DFT results

| Formula | Space group | Theory | Remark | Formation energy [eV per atom] | expt. |
|---|---|---|---|---|---|
| Ba3Ga3Si2VO14 | P321, #150 | DFT-PBEsol | - | -2.6 | - |
| Pb2GeS2Se | P3m1, #156 | LAK | doubtful: it includes the strain energy of another functional's geometry | -0.5 | - |
| NaBaZrBiO6 | F-43m, #216 | SevenNet-0 (machine-learned potential) | - | -2.2 | - |
| AuIn3 | P42/mnm | DFT-r2SCAN | doubtful: it includes the strain energy of another functional's geometry | 0.0 | - |
| Ru3HgC | Pm-3m | PET-OMat-S (machine-learned potential) | - | 0.4 | - |
| TaWSSe3 | P3m1, #156 | DFT-r2SCAN | doubtful: it includes the strain energy of another functional's geometry | -0.8 | - |
| ZrSi4C5 | R3m, #160 | DFT-PBE | - | -0.1 | - |
| Ni4AgCuSn2 | R-3m, #166 | DFT-PBE | - | -0.1 | - |
| ordered Mg0.25Hg0.75O | P3m1, #156 | DFT-PBE | - | -0.9 | - |
| potassium tantalate | Pm-3m, #221 | DFT-r2SCAN | - | -2.9 | formation enthalpy = -1408 kJ/mol, or -2.919 eV/atom (perovskite, powder, calorimetry) |
| cubic CsGeI3 | Pm-3m | SCAN | doubtful: it includes the strain energy of another functional's geometry | -1.1 | - |
| Sc4InAlN6 | Cm | PET-OMAD-S (machine-learned potential) | - | -1.5 | - |